BaLuO2Cl (Cmcm) / r²SCAN / density: 6.38 g/cm³ / energy above competing phases: 86 meV/atom / cohesive energy: 6.00 eV/atom
double perovskite LiLa2NbO6 / r²SCAN / net moment: 0.00 μB/atom
SFWO (P4cc) / r²SCAN+U / energy of formation: -2.61 eV/atom
Lu2In2Hf3O12 (P-1) / HSE06 / calculated band gap: 4.96 eV
YMgPdGe2 (I-4m2) / r²SCAN / net moment: 0.00 μB/atom
TiV2Ge3Sb3 (P4/nmm) / r²SCAN / net moment: 0.03 μB/atom
calcium hexafluoroplumbate(IV) (R-3) / r²SCAN / energy of formation: -2.91 eV/atom
LaRhPtSi (Cmcm) / r²SCAN / energy of formation: -1.28 eV/atom
Na3Mg2SbO6 (C2/m) / G0W0@r²SCAN / calculated excess of the least direct gap over the band gap by G0W0, before the exciton: 0.12 eV
MnSe2O5 (Pbcn) / r²SCAN+U / largest altermagnetic splitting: 0.28 eV / mean altermagnetic splitting: 0.051 eV / lead of the best altermagnetic order over the best other: 0.5 meV per magnetic atom
NaCrTi2O6 (C2/m) / r²SCAN+rVV10 / volume: 12.4 Å³/atom
LaPtGa (I41md) / r²SCAN / net moment: 0.00 μB/atom
TlHgF3 (Pnma) / r²SCAN / calculated band gap: 1.86 eV
KGeON (Pca21) / r²SCAN / energy of formation: -1.17 eV/atom
MnGeTe3 (P-31m) / r²SCAN / largest atomic moment: 4.18 μB / magnetisation: 0.31 T / size of the spin polarisation at Fermi level: 100 % / lead of parallel spins over the best other order: 31 meV per magnetic atom
AcTh2Pt3Sn3 (P63/mcm) / r²SCAN / density: 11.88 g/cm³ / energy above competing phases: 151 meV/atom / cohesive energy: 5.69 eV/atom / states at Fermi level: 0.79 per eV per atom
KVAs (P4/nmm) / r²SCAN / volume: 25.0 Å³/atom
Ba3Fe2O5Te (P4/mmm) / r²SCAN / energy of formation: -2.27 eV/atom
Tb2O3 (P-3m1) / HSE06 (remark: 4f levels left out) / calculated band gap: 5.74 eV; vs experiment: Tb2O3 (Ia-3): band gap 3.8 eV (optical edge)
NaIr4CdGe4 (P4/mmm) / r²SCAN / density: 11.31 g/cm³ / cohesive energy: 4.89 eV/atom / states at Fermi level: 0.37 per eV per atom
CsBaBiSnTe5 (Cmc21) / r²SCAN+rVV10 / bulk modulus: 22 GPa
ScAlN2 (R-3m) / HSE06 / energy of formation: -1.62 eV/atom
BaB2O3F2 (P31m) / HSE06 / calculated least direct gap: 9.04 eV
dilithium carbonate (Imm2) / r²SCAN+rVV10 / density: 2.13 g/cm³ / cohesive energy: 5.29 eV/atom; vs experiment: Li2CO3 (C2/c): density 2.111 g/cm³ (given as specific gravity)